Computed values

HSE gives Li2PtCl6 (Fm-3m) a volumetric mass density of 3.224 g/cm^3, a mean nearest-neighbour (NN) spacing of 2.541 angstrom, an a-axis length of 9.541 angstrom and an average Cl-site bond length (first coordination sphere) of 2.302 angstrom. PET-OMat-S (machine-learned potential) gives CsScMnBr6 (P312) a lowest optical phonon frequency at Γ (imaginary shown as negative) of 35.45 cm⁻¹. HSE predicts that RbInI4O12 (C2) (+1% biaxial strain in the (001) plane, other dimensions held) has a calculated bandgap of 4.5 eV. HSE gives YZrCo2 (P4/mmm) a DOS within ~0.2 eV of E_F of 0.449 states/eV per atom, a spin polarisation of the electronic states near the Fermi level of 21.75 % and a maximum spin magnetic moment on a single atom of 1.695 Bohr magnetons. optB88-vdW predicts that PdSe2 (P6_3/mmc) has a DOS within ~0.2 eV of E_F of 0.551 states/eV per atom. WC predicts that In2SnS (I-42d) (+4.5% biaxial strain in the (001) plane, other dimensions held) has an E_strained − E_unstrained of 31.45 meV per atom and a direction-averaged in-plane stress σ_ip (positive for tension) of 3.216 GPa. DSH predicts that MgSn3C4N8 (R-3m) has a calculated bandgap of 1.6 eV. PBEsol+U+SOC predicts that NaCrSe2 (P-3m1) has an electron band mass of 0.35 m0. r²SCAN gives HfRuRhIn (F-43m) an atomic volume of 16 Å³/atom. In the lab, C2H4N4 (Cc) shows a volume of 10.35 Å³/atom (296 K, diffraction). r2SCAN+D3(BJ) gives C2H4N4 (Cc) an atomic volume of 9 Å³/atom. r²SCAN predicts that SnSb3 (R-3m) has an a-axis length of 8.616 angstrom, a lattice constant c of 11.45 angstrom, a volumetric mass density of 6.549 g/cm^3 and a mean nearest-neighbour (NN) spacing of 2.902 angstrom. PET-OMat-S (machine-learned potential) predicts that MnFeCo3Ni2Pd (C2/m) has an aggregate shear-wave velocity V_S of 2.943 km s⁻¹ and a θ_D^el of 429.9 K. r²SCAN gives ordered Ta0.5Nb0.5Co2 (P-6m2) a total magnetic moment per atom of 1.2 μB per atom. vdW-DF predicts that PbGeAs2 (P-4m2) (remark: doubtful: it relaxed to a cell whose proportions differ from the given one's by over 8%; without LO-TO splitting) has a highest Γ-point phonon frequency of 188 cm⁻¹. r2SCAN+rVV10 predicts that WTiMo2Te8 (Imm2) has a formation energy per atom of -0.3 eV/atom. GGA-PBEsol gives Au5Al (P4/mmm) an atomic volume of 17 Å³/atom. In experiments on unstrained PtAl (P213), the band gap is 0 eV (a metal, no gap). SCAN predicts that B20 PtAl (P2_13) (-2.4% uniaxial strain along [001], other dimensions held) has a calculated bandgap of 0.0 eV. PET-OMAD-S+D3(BJ) (machine-learned potential) gives In7As5Sb2 (R3m) (remark: without LO-TO splitting) a highest Γ-point phonon frequency of 226 cm⁻¹. PBEsol+SOC gives NpMn2Ge2 (I4/mmm) (remark: not the ground state) a total magnetic moment per atom of 1.4 μB per atom. DFT-LDA predicts that a nanosheet of ordered GeS1.5Te0.5 (-1.6% biaxial strain in its plane) has a DOS within ~0.2 eV of E_F of 0.259 states/eV per atom. rVV10 predicts that ZrPt4Se8Te2 (P3m1) (on the lattice of VPt4Se8Te2) has a mean nearest-neighbour (NN) spacing of 2.621 angstrom and an avg. NN distance at the Zr site (6 neighbors) of 2.816 angstrom. PBEsol+DMFT predicts that MnFeGe2 (Cmmm) has a largest screened d-shell local moment in the paramagnetic phase of 0.665 Bohr magnetons, a maximum equal-time d-shell moment of 2.018 Bohr magnetons and a QP mass enhancement of 1.599. PET-OMAD-S (machine-learned potential) gives MgZn3Hg2Te6 (C2) (+1.6% biaxial strain in the (001) plane, other dimensions held) an E_strained − E_unstrained of 4.375 meV per atom and a direction-averaged in-plane stress σ_ip (positive for tension) of 1.371 GPa. MACE-MPA-0 (machine-learned potential) gives MoPt7 (I4/mmm) a formation energy per atom of -0.2 eV/atom. HSE gives Mn3Sn (P6_3/mmc) (at 4 GPa) a calculated bandgap of 0.0 eV. r2SCAN-L predicts that Ca2LaAg2In7 (R-3m) has a DOS within ~0.4 eV of E_F of 0.437 states/eV per atom. vdW-DF3-opt1 gives KNbS3 (Amm2) a calculated bandgap of 0.0 eV. HSE06+D3(BJ) gives C16H14IN3S2 (P1) (at 4.5 GPa) a calculated bandgap of 3.2 eV. r2SCAN+rVV10 gives C6H18I2N2Pd (C2/m) an electron band mass of 0.57 m0. rVV10 gives C3H20N4Se10 (Fmm2) an electron band mass of 0.99 m0. HSE gives Pd5Mg (P-62m) a DOS within ~0.2 eV of E_F of 0.757 states/eV per atom. GGA-PBEsol gives BeZn2SeTe2 (P3m1) (remark: doubtful) an average high-frequency dielectric constant of 8.159 and a polarization-averaged long-wavelength refractive index of 2.856.